With DD-r2SCANH, we obtain for Bi₂TeO₆ (Cmce, No. 64) (P = 6 GPa) an optical absorption threshold at 10 per micron of 4.618 eV, a R(589 nm) of 14.54 %, a n(589 nm) of 2.233, an absorption index k at 589 nm of 0.000, a n(193 nm) of 2.966 and an absorption index k at 193 nm of 0.556.
Calculations on MoSe2 (P-6m2) (at 1 GPa) with mTASK yield an optical absorption threshold at 10 per micron of 1.929 eV, a R(589 nm) of 36.08 %, a n(589 nm) of 3.906, an absorption index k at 589 nm of 0.611, a n(193 nm) of 1.799 and an absorption index k at 193 nm of 2.231. Experiment gives MoSe2 (2H, P63/mmc) at ambient pressure a refractive index of 3.26 (at 400 nm, Kramers-Kronig reflectivity).
Calculations on WSBr₄ (tungsten sulfide tetrabromide) (P1̄, No. 2) (lattice fixed to that of WSCl₄) with HSE12s yield an optical absorption threshold at 10 per micron of 2.118 eV, a R(589 nm) of 33.94 %, a n(589 nm) of 3.741, an absorption index k at 589 nm of 0.418, a n(193 nm) of 1.742 and an absorption index k at 193 nm of 0.987.
Calculations on CS₂ (carbon bisulfide) (Cmce, No. 64) with CAM-B3LYP yield an optical absorption threshold at 10 per micron of 7.158 eV, a R(589 nm) of 8.641 %, a n(589 nm) of 1.833, an absorption index k at 589 nm of 0.000, a n(193 nm) of 2.451 and an absorption index k at 193 nm of 0.000.
With MVS, we obtain for YWAs₃ (P2₁/m, No. 11) an optical absorption threshold at 10 per micron of 0.698 eV, a R(589 nm) of 39.70 %, a n(589 nm) of 2.674, an absorption index k at 589 nm of 2.059, a n(193 nm) of 1.616 and an absorption index k at 193 nm of 1.643.
With r2SCAN, we obtain for Sr₂FeAsO₆ (I4/m, No. 87) (spins antiparallel between neighbouring (101) planes) an optical absorption threshold at 10 per micron of 2.354 eV, a R(589 nm) of 22.77 %, a n(589 nm) of 2.818, an absorption index k at 589 nm of 0.137, a n(193 nm) of 1.875 and an absorption index k at 193 nm of 0.394.
With HSE06, we obtain for Ag2HgPbS2Te2 (Aem2) (on the lattice of Ag2HgGeS2Te2) an optical absorption threshold at 10 per micron of 0.940 eV, a R(589 nm) of 28.67 %, a n(589 nm) of 2.559, an absorption index k at 589 nm of 1.298, a n(193 nm) of 1.885 and an absorption index k at 193 nm of 1.896.
With HSE06, we obtain for K₂AuCuTe₂ (C2/m, No. 12) an optical absorption threshold at 10 per micron of 2.393 eV, a R(589 nm) of 23.27 %, a n(589 nm) of 2.864, an absorption index k at 589 nm of 0.005, a n(193 nm) of 1.688 and an absorption index k at 193 nm of 1.702.
Calculations on Cs₂SnH₅F (I4mm, No. 107) with HSE06 yield an optical absorption threshold at 10 per micron of 5.414 eV, a R(589 nm) of 7.048 %, a n(589 nm) of 1.723, an absorption index k at 589 nm of 0.000, a n(193 nm) of 2.120 and an absorption index k at 193 nm of 0.475.
With r2SCAN+D3(BJ), we obtain for P (Pa-3) an optical absorption threshold at 10 per micron of 2.609 eV, a R(589 nm) of 22.94 %, a n(589 nm) of 2.834, an absorption index k at 589 nm of 0.103, a n(193 nm) of 1.788 and an absorption index k at 193 nm of 0.000. Experiment gives P (yellow, I-43m) a refractive index of 2.1168.
With PBEsol, we obtain for Zn5CdSiO8 (Immm) an optical absorption threshold at 10 per micron of 3.246 eV, a R(589 nm) of 15.91 %, a n(589 nm) of 2.327, an absorption index k at 589 nm of 0.029, a n(193 nm) of 2.064 and an absorption index k at 193 nm of 0.662.
Calculations on B₄NPAs₂ (P4̄m2, No. 115) with TASK yield an optical absorption threshold at 10 per micron of 3.796 eV, a R(589 nm) of 24.79 %, a n(589 nm) of 2.978, an absorption index k at 589 nm of 0.115, a n(193 nm) of 4.098 and an absorption index k at 193 nm of 1.511.
With HSE06, we obtain for monoclinic Ba₂BiTaO₆ ([001] axis strained uniaxially by +0.75%) an optical absorption threshold at 10 per micron of 4.284 eV, a R(589 nm) of 13.82 %, a n(589 nm) of 2.183, an absorption index k at 589 nm of 0.000, a n(193 nm) of 2.621 and an absorption index k at 193 nm of 1.088.
Calculations on BaBi2S4 (Cmcm) (on the lattice of SrBi2S4) with PBEsol yield an optical absorption threshold at 10 per micron of 1.918 eV, a R(589 nm) of 42.68 %, a n(589 nm) of 4.598, a n(193 nm) of 1.513 and an absorption index k at 193 nm of 1.789.
With GW (G0W0 from HSE06), we obtain for CSe (Pnma, No. 62) (P = 0.5 GPa) an optical absorption threshold at 10 per micron of 5.771 eV and an absorption index k at 589 nm of 0.000.
Calculations on K2Li4SbAs (Pmm2) with HSE06 yield an optical absorption threshold at 10 per micron of 2.716 eV, a R(589 nm) of 22.51 %, a n(589 nm) of 2.802, an absorption index k at 589 nm of 0.093, a n(193 nm) of 1.001 and an absorption index k at 193 nm of 1.625.
With GW (G0W0 from r2SCAN), we obtain for Hg2GeS4 (I-42m) an optical absorption threshold at 10 per micron of 3.084 eV, a R(589 nm) of 22.38 %, a n(589 nm) of 2.795, an absorption index k at 589 nm of 0.035, a n(193 nm) of 2.461 and an absorption index k at 193 nm of 1.121.
Calculations on KRuF₆ (potassium hexafluororuthenate(V)) (R3̄, No. 148) with HSE06 yield an optical absorption threshold at 10 per micron of 5.731 eV, a R(589 nm) of 5.199 %, a n(589 nm) of 1.591, an absorption index k at 589 nm of 0.000, a n(193 nm) of 1.660 and an absorption index k at 193 nm of 1.343.
Calculations on ordered YGa₂Sc₀.₅Al₀.₅N₄ (Amm2, No. 38) ([001] axis strained uniaxially by -1%) with PBEsol yield an optical absorption threshold at 10 per micron of 3.158 eV, a R(589 nm) of 24.18 %, a n(589 nm) of 2.933, an absorption index k at 589 nm of 0.070, a n(193 nm) of 2.050 and an absorption index k at 193 nm of 1.979.
With HSE06, we obtain for SbInO3 (Cm) an optical absorption threshold at 10 per micron of 5.061 eV, a R(589 nm) of 10.47 %, a n(589 nm) of 1.957, an absorption index k at 589 nm of 0.000, a n(193 nm) of 2.314 and an absorption index k at 193 nm of 0.707.
With r2SCAN, we obtain for SrAsH (R3m, No. 160) an optical absorption threshold at 10 per micron of 2.199 eV, a R(589 nm) of 28.63 %, a n(589 nm) of 3.272, an absorption index k at 589 nm of 0.297, a n(193 nm) of 1.905 and an absorption index k at 193 nm of 1.899.
Calculations on AgScS₂O₈ (C2/m, No. 12) with r2SCAN0 yield an optical absorption threshold at 10 per micron of 7.537 eV, a R(589 nm) of 5.326 %, a n(589 nm) of 1.600, an absorption index k at 589 nm of 0.000, a n(193 nm) of 1.786 and an absorption index k at 193 nm of 0.004.
With r2SCAN, we obtain for LiBSe2 (I-42d) (-1% uniaxial strain along [001]) an optical absorption threshold at 10 per micron of 4.181 eV, a R(589 nm) of 19.90 %, a n(589 nm) of 2.611, an absorption index k at 589 nm of 0.000, a n(193 nm) of 2.602 and an absorption index k at 193 nm of 2.467.
Calculations on AgGaS₂ (silver gallium disulfide) (R3m, No. 160) (lattice fixed to that of AgAlS₂) with r2SCAN yield an optical absorption threshold at 10 per micron of 2.695 eV, a R(589 nm) of 28.16 %, a n(589 nm) of 3.249, an absorption index k at 589 nm of 0.186, a n(193 nm) of 2.588 and an absorption index k at 193 nm of 1.837. Experimentally, unstrained AgGaS2 (chalcopyrite, I-42d) has a refractive index of 2.4.
Calculations on ordered Ga₀.₆Al₀.₄P₀.₈Sb₀.₂ (R3m, No. 160) ((112̄0) biaxial strain, ε = -0.75%) with r2SCAN yield an optical absorption threshold at 10 per micron of 2.641 eV, a R(589 nm) of 31.67 %, a n(589 nm) of 3.572, an absorption index k at 589 nm of 0.079, a n(193 nm) of 1.505 and an absorption index k at 193 nm of 2.793.
Calculations on SiBr₄ (silicon(IV) bromide) (C2/c, No. 15) with r2SCAN+rVV10 yield an optical absorption threshold at 10 per micron of 5.382 eV, a R(589 nm) of 7.845 %, a n(589 nm) of 1.778, an absorption index k at 589 nm of 0.000, a n(193 nm) of 2.486 and an absorption index k at 193 nm of 0.384.
With AM05, we obtain for LaBi₂O₄Cl (P4/mmm, No. 123) ((001) biaxial strain, ε = +1%) an optical absorption threshold at 10 per micron of 3.403 eV, a R(589 nm) of 20.79 %, a n(589 nm) of 2.674, an absorption index k at 589 nm of 0.064, a n(193 nm) of 1.829 and an absorption index k at 193 nm of 1.980.
Calculations on In₂PbZrO₆ (R3, No. 146) (lattice fixed to that of Sc₂PbZrO₆) with r2SCAN0 yield an optical absorption threshold at 10 per micron of 5.240 eV, a R(589 nm) of 12.35 %, a n(589 nm) of 2.084, an absorption index k at 589 nm of 0.000, a n(193 nm) of 2.521 and an absorption index k at 193 nm of 0.563.
Calculations on InGa₄AlN₆ (P3, No. 143) ([0001] axis strained uniaxially by -1%) with r2SCAN yield an optical absorption threshold at 10 per micron of 3.810 eV, a R(589 nm) of 18.03 %, a n(589 nm) of 2.476, an absorption index k at 589 nm of 0.002, a n(193 nm) of 2.728 and an absorption index k at 193 nm of 1.096.
Calculations on PbGe₃Te₄ (R3m, No. 160) (P = 3 GPa) with PBEsol yield an optical absorption threshold at 10 per micron of 0.760 eV, a R(589 nm) of 73.33 %, a n(589 nm) of 4.002, an absorption index k at 589 nm of 5.917, a n(193 nm) of 1.129 and an absorption index k at 193 nm of 1.921.
With TASK, we obtain for GaAl2N3 (Imm2) an optical absorption threshold at 10 per micron of 5.681 eV, a R(589 nm) of 11.62 %, a n(589 nm) of 2.035, an absorption index k at 589 nm of 0.000, a n(193 nm) of 2.530 and an absorption index k at 193 nm of 0.244. In the lab, GaAl2N3 (alloy, P63mc) shows a refractive index of 2.176 (film, in the basal plane, prism coupling at 632.8 nm).
Calculations on ZnInAsSe (R3m, No. 160) ((0001) biaxial strain, ε = +1.5%) with PBEsol yield an optical absorption threshold at 10 per micron of 1.795 eV, a R(589 nm) of 36.30 %, a n(589 nm) of 3.867, an absorption index k at 589 nm of 0.772, a n(193 nm) of 1.413 and an absorption index k at 193 nm of 2.319.